r2SCAN+rVV10 predicts that WMo<sub>2</sub>Te<sub>6</sub> (space group No. 12) has an average volume per atom of 25.9 Å^3/atom.
r²SCAN predicts that MnFeSi2 (space group P21) has a formation energy from the elements of -0.30 eV atom⁻¹.
HSE06 gives ordered Cu<sub>2</sub>ZnSi<sub>0.5</sub>Ge<sub>0.5</sub>S<sub>4</sub> (space group No. 5) (+1% uniaxial strain parallel to [010]) an a of 7.522 angstrom, a b of 10.56 angstrom, a lattice constant c of 7.529 angstrom, a crystal density of 4.120 g cm⁻³, an average nearest-neighbor distance of 2.241 angstrom and a d<sub>min</sub>(S–first shell) of 2.148 angstrom.
evGW0@r2SCAN predicts that ordered Hf<sub>0.75</sub>Zr<sub>0.25</sub>O<sub>2</sub> (space group No. 38) (biaxial ε<sub>∥</sub> = +3%, (001) plane) has a calculated VBM–CBM gap of 5.73 eV.
vdW-DF2 gives chalcopyrite magnesium germanium arsenide (at 0.5 GPa) an average volume per atom of 27.1 Å^3/atom.
PET-OMat-S (machine-learned potential) gives MnFePd<sub>2</sub>Ni<sub>4</sub> (space group No. 123) (biaxial ε<sub>∥</sub> = +0.5%, (001) plane) an average volume per atom of 12.5 Å^3/atom.
SevenNet-l3i5 (machine-learned potential) gives CrMnCo<sub>4</sub>Al<sub>2</sub> (space group No. 123) a lowest zone-center optical phonon frequency (negative if imaginary) of 87.05 cm-1.
SevenNet-l3i5 (machine-learned potential) gives Ta<sub>3</sub>As<sub>2</sub> (space group No. 83) a polycrystalline shear modulus in the Voigt-Reuss-Hill approximation of 54.87 GPa, a Young's modulus (Voigt–Reuss–Hill average) of 149.6 GPa, a single-crystal elastic constant C11 of 255.2 GPa, a single-crystal elastic constant C12 of 151.7 GPa, a single-crystal elastic constant C13 of 149.5 GPa and a single-crystal elastic constant C33 of 232.2 GPa.
rVV10 gives C6H8O4 (space group P1) (at 1 GPa) a directionally averaged hole effective mass (harmonic mean) of 4.264 m0.
TM gives TiNi<sub>3</sub>Ge<sub>2</sub> (space group No. 194) (remark: doubtful: it includes the strain energy of another functional's geometry) a formation energy from the elements of -0.54 eV atom⁻¹.
GGA-PBEsol gives BaYCuTe3 (space group Cmcm) a formation energy from the elements of -1.26 eV atom⁻¹.
r²SCAN gives MgAl2Te4 (space group I422) (at 4 GPa) an average volume per atom of 27.4 Å^3/atom.
GGA-PBEsol gives Cd3Mg3S2Se4 (space group P3m1) (-3% uniaxial strain along [11-20]) a directionally averaged hole effective mass (harmonic mean) of 0.428 m0, an E(ε) − E(0) of 3.496 meV atom⁻¹ and a σ<sub>uniaxial</sub> (tensile > 0) of -1.392 GPa.
PET-OMat-S+D3(BJ) (machine-learned potential) gives MnC4N6 (space group P42/mnm) (remark: not the ground state) a formation energy from the elements of 0.17 eV atom⁻¹.
HSE06 gives Ba<sub>3</sub>PbO<sub>5</sub> (space group No. 215) a calculated minimum direct band gap of 1.893 eV.
r²SCAN gives AgCu3 (space group P4/nmm) a mean density of states in a window of roughly ±0.2 eV centred on E<sub>F</sub> of 0.285 states/eV per atom.
r2SCAN+D3(BJ) predicts that iodine (I) (space group No. 139) (remark: doubtful) has a mean magnitude of the group velocity on the Fermi surface of 12.82 10⁵ m/s.
HSE06 gives Ba<sub>2</sub>Cu<sub>2</sub>Cd<sub>2</sub>Te<sub>5</sub> (space group No. 1) (at 1.5 GPa) an average volume per atom of 30.8 Å^3/atom.
LDA gives Ca2Co3Cd (space group R-3m) a mean density of states in a window of roughly ±0.2 eV centred on E<sub>F</sub> of 0.862 states/eV per atom, a spin polarization P close to the Fermi level of -53.74 %, a maximum atom-resolved spin moment of 1.166 Bohr magnetons, a MAE per atom (> 0 for easy axis) of 0.016 meV atom⁻¹, a MAE density (easy axis if positive) of 0.161 MJ/m³ and an orbital contribution to the magnetic moment of the most magnetic element of 0.084 Bohr magnetons.
optB88-vdW predicts that SrCd<sub>2</sub>Au<sub>2</sub>Al<sub>2</sub> (space group No. 166) has a mean density of states in a window of roughly ±0.2 eV centred on E<sub>F</sub> of 0.414 states/eV per atom.
r²SCAN gives V2CoIn (space group Immm) a crystal density of 8.184 g cm⁻³, an average nearest-neighbor distance of 2.569 angstrom, an a of 3.101 angstrom, a b of 4.137 angstrom, a lattice constant c of 8.720 angstrom and a mean distance d<sub>avg</sub> of the 14 nearest atoms from the In site of 2.809 angstrom.
GGA-PBEsol predicts that ordered CeCoSi<sub>0.5</sub>Ge<sub>0.5</sub>H (space group No. 99) (remark: doubtful) has a mean density of states in a window of roughly ±0.2 eV centred on E<sub>F</sub> of 1.629 states/eV per atom.
HSEsol predicts that Y<sub>3</sub>Zn<sub>2</sub>Ga (space group No. 164) (biaxial ε<sub>∥</sub> = +2.4%, (0001) plane) has an average volume per atom of 23.1 Å^3/atom.
SCAN+rVV10 predicts that ordered Hf<sub>0.125</sub>Zr<sub>0.875</sub> (space group No. 71) (biaxial ε<sub>∥</sub> = +1.2%, (100) plane) has a calculated VBM–CBM gap of 0.00 eV.
HSE06 gives MgYAu<sub>2</sub> (space group No. 194) a formation energy from the elements of -0.80 eV atom⁻¹.
r²SCAN gives Ga<sub>6</sub>NP<sub>4</sub>As (space group No. 156) (at 10 GPa) a volume change of -8.670 %.
r²SCAN predicts that ordered Ba<sub>0.5</sub>Ca<sub>0.5</sub>HfO<sub>3</sub> (space group No. 225) has an average volume per atom of 14.1 Å^3/atom.
GGA-PBEsol gives Sc<sub>4</sub>CoCu<sub>2</sub>Ga (space group No. 166) (biaxial ε<sub>∥</sub> = -2.4%, (10-10) plane) an average volume per atom of 16.0 Å^3/atom.
rVV10 predicts that InSe (space group P63/mmc) (started as wurtzite) has a single-crystal elastic constant C44 of 16.15 GPa and an energy relative to the P63/mmc phase of 139.9 meV atom⁻¹.
GGA-PBEsol predicts that Ti<sub>2</sub>TaSe<sub>2</sub>Te<sub>4</sub> (space group No. 156) has a calculated VBM–CBM gap of 0.00 eV.
r2SCAN+D3(BJ) predicts that C<sub>2</sub>Cl<sub>2</sub>FNS (space group No. 19) (biaxial ε<sub>∥</sub> = +1.2%, (001) plane) has an average volume per atom of 20.0 Å^3/atom. Measurements on unstrained C2Cl2FNS (P212121) find a volume of 20.56 Å³/atom (193 K, diffraction).
r²SCAN gives YTaN2O (space group P3221) an average electron effective mass of 0.51 m0.